Simulation summary

## BaSrCa2Ti4O12 (space group I4/mmm), +3% biaxial strain in the (001) plane
r²SCAN results
volume: 12.4 Å³/atom

## Bi₂YO₄Cl (space group P4/mmm)
PBE results
volume: 17.2 Å³/atom
experiment: volume = 16.46 Å³/atom (diffraction)

## Pb2SSe (space group P3m1)
PBE results
volume: 35.4 Å³/atom

## wurtzite InN, (101̄0) plane strained biaxially by +0.75%
PET-OMat-S (machine-learned potential) results
volume: 16.2 Å³/atom
experiment: unstrained InN (P63mc): volume = 15.39 Å³/atom (diffraction)

## MoTa (space group R3̄m), under an applied pressure of 6 GPa
PBEsol results
volume: 16.4 Å³/atom

## HfZrSiGeO8 (space group I-4m2)
PET-MAD-S 1.6 (machine-learned potential) results
volume: 11.3 Å³/atom

## W₂NbTaAs₈ (space group Cm), (100) plane strained biaxially by -2%
PET-MAD-S 1.6 (machine-learned potential) results
volume: 17.2 Å³/atom

## ordered AlSb₀.₇₅P₀.₂₅ (space group P4̄3m)
PBEsol results
volume: 26.9 Å³/atom

## NiCoSi₄ (space group R3̄m)
PBE results
volume: 13.0 Å³/atom

## ZrSi₂O₆ (space group C222), (100) plane strained biaxially by -1.5%
PBEsol results
volume: 16.9 Å³/atom

## SnSi4C5 (space group Imm2), +0.5% biaxial strain in the (001) plane
MACE-MPA-0 (machine-learned potential) results
volume: 11.6 Å³/atom

## AgCsF₂ (space group P4/mmm)
PET-MAD-S 1.6 (machine-learned potential) results
volume: 21.2 Å³/atom

## AlTi₃ (space group P6₃/mmc), under uniaxial strain of +1% in the [0001] direction
LDA results
volume: 15.7 Å³/atom
experiment: unstrained AlTi3 (P63/mmc): volume = 16.72 Å³/atom (300 K, diffraction)

## RuAuAg2 (space group Pmm2)
PBEsol results
volume: 16.0 Å³/atom

## In3Ga2As5 (space group Cm), -1% biaxial strain in the (100) plane
LDA results
volume: 25.2 Å³/atom

## PbSrSn2O6 (space group P4/mmm)
PBEsol results
volume: 13.5 Å³/atom